First-principles data

crystal	symmetry	system	theory	result	measured
RbV(HPO3)2	Cmc21	-	Boltzmann equation in the hybrid HSE06	fractional contribution of the wave-like channel to κph at T = 300 K (BTE, HSE06 force constants) 18.95 %; average phonon linewidth-to-frequency ratio at 300 K from the Boltzmann transport equation with HSE06 4.10 %	-
HfZr5N3	Cmmm	-	r²SCAN	clean-limit coherence length (r2SCAN) 738 nm; r2SCAN London penetration depth λL in the clean limit 60 nm; λ⟨ω²⟩ (r2SCAN) 507 meV²; r2SCAN logarithmically averaged phonon energy ħω_log 24.3 meV; depairing critical current density in the clean limit 3.7 MA/cm²	-
Bi3GeS6	Cmc21	-	r2SCAN+rVV10	G-modulus 14 GPa; elastic modulus (E) 39 GPa	-
Sc4Ti3O12	P-1	-	r²SCAN	cell volume per atom 11 Å³ per atom	-
Sc2Au	Pnma	-	r²SCAN	cell volume per atom 21 Å³ per atom	-
Th3P4-type Hf3N4	-	-	Boltzmann equation in r2SCAN	κL,max/κL,min at 300 K (r2SCAN, BTE) 1.00; minimum over directions of the lattice thermal conductivity κl at 300 K from r2SCAN Boltzmann transport 6.77 W/m·K; mean fractional phonon linewidth at T = 300 K from r²SCAN Boltzmann transport calculations 1.37 %; r2SCAN direction-averaged lattice thermal conductivity κL at 300 K 6.77 W/m·K	-
YZnAsO	P4/nmm	-	HSE06	computed Eg^dir 1.81 eV; computed band gap with SOC 1.70 eV	band gap 1.9 eV (optical)
Zr3TiO8	I-42m	-	r²SCAN	cell volume per atom 11 Å³ per atom	-
Ca4Bi3	I-43d	-	r2SCAN+rVV10	heat of formation -1.0 eV atom⁻¹	-
InGaSeS(0001)	P-3m1	-	r2SCAN+rVV10	surface energy σ 0.1 J/m2	-
Ti3SnO8	Immm	-	HSE06	computed bandgap energy 3.4 eV	-
Zn2GeSiAs4	I-4	-	HSE06	computed Eg^dir 1.47 eV; computed band gap with SOC 1.34 eV; crystal density 4.97 g/cc; energy relative to competing phases 0 meV/atom	-
In2Ta3S6	R32	-	r²SCAN	heat of formation -1.1 eV atom⁻¹	-
CdSnSbP	I212121	-	r²SCAN	crystal density 5.32 g/cc; E_coh 2.65 eV atom⁻¹	-
BaCd4Ge2(301)	P42/mnm	-	r²SCAN	work function 3.4 eV	-
TiSCl	Pmmn	-	r2SCAN+D4	solar absorptance of a flat surface 68 %	-
L12 Ni3Sn	Pm-3m	-	r²SCAN	crystal density 9.76 g/cc; energy relative to competing phases 6 meV/atom; E_coh 4.43 eV atom⁻¹; total density of states (TDOS) at EF 0.53 per eV per atom	-
Cu3Pt3S8	R-3m	-	r²SCAN	bulk elastic modulus 59 GPa	-
melilite-type Ba2CoGe2O7	-	-	PBEsol+DMFT at 600 K with no U on the anions, paramagnetic, at long wavelengths	n(ω→0) from DMFT 1.87	-
Sr4Se3S	R-3m	-	G₀W₀@r2SCAN (with r2SCAN's spin-orbit coupling added)	smallest direct bandgap in single-shot GW (G₀W₀) with spin–orbit effects 4.52 eV; computed difference between the direct and fundamental band gaps (G0W0+SOC) 0.61 eV	-
Pb3Ga3SbSi2O14	P321	-	HSE06	cell volume per atom 14 Å³ per atom	-
GeS2	R-3m	temperature: 300, mass of: Ge, mass: 118.7	Boltzmann equation in r2SCAN+rVV10, with Ge's mass set to 118.7	average lattice thermal conductivity at 300 K (BTE, r2SCAN) with the atomic mass of one element changed 7.18 W/m·K; mean phonon thermal conductivity of the isotopically pure crystal at 300 K from the Boltzmann transport equation in r2SCAN, with the mass of one element altered 7.32 W/m·K; mean fractional linewidth ⟨Γ/ω⟩ at T = 300 K from the phonon BTE (r2SCAN, one element assigned a different mass) 2.87 %; wave-like tunneling fraction of the lattice thermal conductivity at 300 K from the Boltzmann transport equation in r2SCAN with the mass of one element altered 2.09 %; r2SCAN BTE 4ph share of heat-carrying phonon scattering at T = 300 K with mass substitution on one element 4.2 %; κ-weighted median phonon MFP at 300 K with mass substitution on one element (Boltzmann transport, r2SCAN meta-GGA) 52.6 nm	-
SnSi3	P-4m2	(113) surface	r²SCAN	surface energy σ 1.1 J/m2	-
InGeSe3	R-3	-	r²SCAN	magnetic moment 0.0 μB/atom	-